First-principles data

Hg5ZnSTe5 (P3m1), on the lattice of Cd5ZnSTe5 / r2SCANh (remark: doubtful: the run may have ended in a false, metastable or unconverged electronic or spin state) / computed band gap 0.2 eV
scandium niobate (Cmmm, orthorhombic), uniaxial [100] strain of -1.6% / DFT-PBEsol / computed band gap 2.2 eV; vs measured: ScNbO4 (P2/c): optical gap = 4.8 eV (from a fit with excitons, not a Tauc plot, at room temperature, by diffuse reflectance, on a powder)
Cu3As2O8 (P-1) / PBEsol+DMFT (remark: not the ground state) / computed band gap 3.8 eV
TaAuLi2Se2S2 (Fmm2, orthorhombic), fixed Li2AgTaSe2S2 cell / GW (G0W0@HSE06) / computed band gap 1.7 eV